Computed values

K4Ta3NbO12 (Im-3m), +1% biaxial strain in the (111) plane / DFT-PBEsol / cell volume per atom 12.8 Å³/atom
Tl-2212 (Ba2CaCu2Tl2O8), +0.8% uniaxial strain along [100] / DFT-r2SCAN / cell volume per atom 14.8 Å³/atom; vs lab value: unstrained Ba2CaCu2Tl2O8 (I4/mmm): volume = 14.52 Å³/atom (diffraction)
rock-salt TaC (Fm-3m), -2.4% biaxial strain in the (111) plane / PET-OMat-S (machine-learned potential) / cell volume per atom 10.9 Å³/atom; vs lab value: unstrained TaC (Fm-3m): volume = 11.04 Å³/atom (diffraction)
Cs2NaNF6 (Fm-3m) / r²SCAN+D3(BJ) / cell volume per atom 15.5 Å³/atom
Ba2LaTaO6 (C2/m), +0.5% uniaxial strain along [100] / CHGNet 0.3.0 (machine-learned potential) / cell volume per atom 16.6 Å³/atom
Mn4FeCo3 (Pmmm) / SevenNet-l3i5 (machine-learned potential) / cell volume per atom 10.8 Å³/atom
MgPdGa (P2_1/c) / DFT-PBEsol / cell volume per atom 17.0 Å³/atom
Cd3S2Se (P-4m2) / DFT-HSE06 / cell volume per atom 26.7 Å³/atom
La2SbSe (Fd-3m), -1.2% biaxial strain in the (001) plane / DFT-r2SCAN / cell volume per atom 31.1 Å³/atom
FeSi-type CrGe, +1.5% uniaxial strain along [111] / SevenNet-l3i5 (machine-learned potential) / cell volume per atom 13.7 Å³/atom
RhAu3Cu4 (I4/mmm) / DFT-HSE06 / cell volume per atom 14.2 Å³/atom
SnNiIn2 (P3m1) / rSCAN / cell volume per atom 22.2 Å³/atom
Nb4Au (Fmmm) / DFT-r2SCAN / cell volume per atom 17.7 Å³/atom
PbSiOSe2 (P2_12_12_1) / SevenNet-0 (machine-learned potential) / cell volume per atom 25.9 Å³/atom
half-Heusler HfPtPb (F-43m) / DFT-HSE06 / cell volume per atom 21.9 Å³/atom
Ga2Al3AsSb4 (Cm) / PET-OMat-S+D3(BJ) (machine-learned potential) / cell volume per atom 27.7 Å³/atom
Ti3Si (Fm-3m) / optB86b-vdW / cell volume per atom 15.3 Å³/atom
C40 WAl2 / EAM (force field) / cell volume per atom 16.4 Å³/atom
HoCo3Cu2 (P6/mmm) / DFT-PBEsol / cell volume per atom 13.4 Å³/atom
Ca2AgGe2 (C2/m) / DFT-r2SCAN / cell volume per atom 22.9 Å³/atom
CO2 phase III, at 2 GPa / r²SCAN+D3(BJ) / cell volume per atom 12.2 Å³/atom; vs lab value: CO2 (Pa-3) at ambient pressure: volume = 14.82 Å³/atom (150 K, diffraction)
KNaBeGeBr6 (R3) / DFT-r2SCAN / cell volume per atom 33.0 Å³/atom
CF2OS (P2_1/c), -1.5% biaxial strain in the (010) plane / r²SCAN+D3(BJ) / cell volume per atom 15.0 Å³/atom
TaIrGe (P4/nmm) / PET-MAD-S 1.6 (machine-learned potential) / cell volume per atom 19.0 Å³/atom
Mn4AuSn5 (P4/mmm) / DFT-PBEsol / cell volume per atom 17.7 Å³/atom
ZrTiO4 (P-42_1m) / DFT (LDA) / cell volume per atom 11.2 Å³/atom
GdAgSe2 (I41md), at 1.5 GPa / DFT-r2SCAN / cell volume per atom 24.2 Å³/atom
SnGeO2 (Pc), +1% biaxial strain in the (010) plane / rev-vdW-DF2 / cell volume per atom 18.1 Å³/atom
Nb3Si5C8 (P3m1), at 3 GPa / DFT-r2SCAN / cell volume per atom 11.7 Å³/atom
Mn2Ni3AlS8 (R-3m) / DFT-r2SCAN / cell volume per atom 17.0 Å³/atom
CH4N2O (P2_12_12), at 1 GPa / r²SCAN+D3(BJ) / cell volume per atom 7.6 Å³/atom
Ti3Pt (Pm-3m) / DFT-r2SCAN / cell volume per atom 16.2 Å³/atom; vs lab value: Ti3Pt (Pm-3n): volume = 15.91 Å³/atom (diffraction)